[r2SCAN meta-GGA] KGaO2 (P63/mmc): average volume per atom = 12.0 A^3/atom [measured: KGaO2 (Pbca): volume 15.07 Å³/atom (diffraction)]
[r2SCAN meta-GGA] PbCd3S4 (Cm), +2% biaxial strain in the (100) plane: calculated band gap = 1.57 eV